First-principles data

Within HSE06, AlCaGeLaO6 (space group R3) is found to have a calculated smallest direct gap of 5.84 eV. B2BiInO6 (space group R-3) was studied in HSE06, where its formation energy per atom equals -2.0 eV per atom. Within r²SCAN+rVV10, GdPd15SbSe31 (space group P1) (remark: the magnetic order is undecided) is found to have a magnetization M of 0.1 μB/atom. Within r²SCAN+rVV10, As18H16S22 (space group P-1) is found to have a formation energy per atom of -0.1 eV per atom. Be2S3Zn (space group Imm2) was studied in r²SCAN+rVV10, where its calculated band gap equals 3.4 eV. Measurements on MnPd2Sn (Fm-3m) find a volume of 16.25 Å³/atom (diffraction). Within r2SCAN, full-Heusler MnPd2Sn is found to have a V/N of 16 Å³/atom. Within r2SCAN, Cu2ReCl6 (space group P-3) is found to have a magnetization M of 0.0 μB/atom. Mg2Ta2Ru3 (space group I4/mmm) was studied in r2SCAN, where its magnetization M equals 0.0 μB/atom. Within r2SCAN, a (12-32)-oriented Al3MnSc2 surface (space group R-3m) is found to have a surface formation energy of 1.7 J m-2. CaMn2O4 (space group Fdd2) (compare: structure) was studied in LDA against the same structure relaxed again, where its LDA energy above the lower-energy polymorph in the trial report equals 52 meV atom⁻¹. Within r2SCAN, BaC2K4N4O (space group C2/m) is found to have a V/N of 18 Å³/atom. Within HSE06, CuBe2GaTe4 (space group I-4) is found to have a magnetization M of 0.0 μB/atom. Rh (space group Amm2) was studied in r2SCAN, where its Wulff-averaged surface energy equals 1.93 J m-2, its largest {hkl} Wulff area fraction equals 42 %, its equilibrium morphology flatness equals 1.72, its elongation of the Wulff shape equals 1.04 and its E_form (5 nm NP) equals 0.315 eV per atom. Al6La4O18Sr2 (space group Pm) was studied in r2SCAN, where its density equals 5.84 g/cm^3, its ΔE vs. competing phases equals 65 meV atom⁻¹ and its cohesive energy of the solid equals 6.39 eV per atom. BeSb2Si (space group I-42d) was studied in HSE06, where its calculated band gap equals 0.9 eV. Within r²SCAN+rVV10, LaSi2 (space group P6/mmm) is found to have a shear modulus of elasticity of 26 GPa and an elastic modulus (E) of 70 GPa.